Simulation summary

HSE06@PBE predicts that GeSi2N4 in R3m (-1.2% uniaxial strain parallel to [1-100]) has a computed band gap of 3.74 eV.
DFT-r2SCAN predicts that rutile GeO2 (+2.4% biaxial strain in (001), no Poisson relaxation) has a computed band gap of 2.05 eV. Measurements on unstrained GeO2 (rutile, P42/mnm) find a band gap of 4.68 eV.
PBE0@PBE gives GaAsP2S6 in R3 (on the lattice of GaAsP2Se6) a computed band gap of 2.29 eV.
PBE+D3(BJ) predicts that ordered Hf0.5Zr0.5GeO4 in Pmm2 (at 2 GPa) has a computed band gap of 1.15 eV.
DFT (LDA) predicts that ordered Mo0.5W0.5SSe in P3m1 has a computed band gap of 0.32 eV. When Mo0.5W0.5SSe (alloy, P63/mmc) is measured, the optical gap is 1.74 eV (nanostructure, UV-Vis absorbance).
DFT-HSE06 gives HScO2 in Pa-3 a computed band gap of 5.99 eV.
DFT-PBEsol predicts that TiWRh3Co3 in P-4m2 has a computed band gap of 0.00 eV.
r2SCAN+D3(BJ) predicts that CuBiBr2I2 in P2/m (at 1.5 GPa) has a computed band gap of 0.60 eV.
PBEsol+U gives MnSiN2 in Pna21 (in the ferromagnetic phase) a computed band gap of 2.03 eV. As measured, MnSiN2 (Pna21) has a band gap of 3.5 eV (powder, diffuse reflectance).
PBE+D3(BJ) gives β-GaSe in P63/mmc (shear strain of +2.25% between the [1-100] and [0001] directions) a computed band gap of 0.84 eV. In experiments on unstrained GaSe (P63/mmc), the band gap is 2.0 eV.
HSE03 predicts that BAl5N5P in P3m1 has a computed band gap of 2.15 eV.
DFT-PBEsol gives ordered Ga0.5Al0.5P0.5Sb0.5 in P3m1 (shear strain of +2.25% between the [1-100] and [0001] directions) a computed band gap of 0.00 eV.
HSE06@PBE gives LiZnN in F-43m (+0.8% biaxial strain in the (110) plane) a computed band gap of 1.83 eV. As measured, unstrained LiZnN (F-43m) has a band gap of 1.98 eV (photoacoustic spectroscopy).
HSE06@PBE gives a freestanding sheet of SnI2 a computed band gap of 2.64 eV.
PBE0@PBE predicts that ordered Hf0.5Zr0.5O2 in I41/a has a computed band gap of 7.00 eV.
DFT-r2SCAN predicts that Ga2Ge2O7 in C2/c has a computed band gap of 3.11 eV.